First-principles data

LDA (VWN) gives cubic HfO2 a computed Eg (direct) of 3.611 eV. In experiments on HfO2 (monoclinic, P21/c), the smallest direct gap is 5.61 eV (powder, 300 K, diffuse reflectance).

PBEsol gives ferroelectric LiTaO3 (+2.4% equibiaxial strain in (0001)) a volume of 11 Å^3/atom. Measurements on unstrained LiTaO3 (R3c) find a volume of 10.56 Å³/atom (diffraction).

PBE+D3(BJ) gives orthorhombic GaSBr (#59) (-3.6% [010] uniaxial strain) (remark: doubtful) an ε∞ (isotropic average) of 6.357 and a n∞ (orientational average) of 2.521.

HSE06 gives rhombohedral Li3VTe3S (#160) a computed Eg (direct) of 2.238 eV.

HSE06+D3(BJ) gives rhombohedral Cd3Hg2S3Se2 (#160) (-0.5% equibiaxial strain in (0001)) a computed Eg (direct) of 0.621 eV.

PBE predicts that trigonal PbZnO2 (#156) (at 0.5 GPa) has a c11 of 122.6 GPa, a c12 of 58.16 GPa, a c13 of 47.75 GPa, a c33 of 107.1 GPa and a c44 of -15.67 GPa.

PBE predicts that In3AlN4 (Pm) (-0.75% uniaxial strain along [010]) has a computed Eg (direct) of 0.270 eV.

PBE predicts that zinc blende AlP (#216) has a D_calc of 2.307 g/cm3, a mean nearest-neighbour distance of 2.384 angstrom, a length of lattice vector a of 5.506 angstrom and an average Al-site bond length (4 nearest neighbors) of 2.384 angstrom. As measured, it has a density of 2.4 g/cm³ (cubic, 300 K) and a = 5.46 Å (300 K).

HSE06@PBE gives Ca2NI (R-3m) (-1% uniaxial strain along [11-20]) a computed energy gap of 3.4 eV.

rev-vdW-DF2 gives hexagonal ordered Mo0.5W0.5Te2 (#187) a computed energy gap of 0.7 eV.

PET-OMat-S (machine-learned potential) gives trigonal Ti2MoCu3 (#156) a volume of 14 Å^3/atom.

HSE06@PBE gives trigonal ordered In0.5Ga0.5N (#156) (+2% (0001) biaxial strain, out-of-plane dimension fixed) a computed energy gap of 1.2 eV. In the lab, In0.5Ga0.5N (alloy, wurtzite, P63mc) shows a band gap of 1.75 eV (film, 295 K, optical absorption).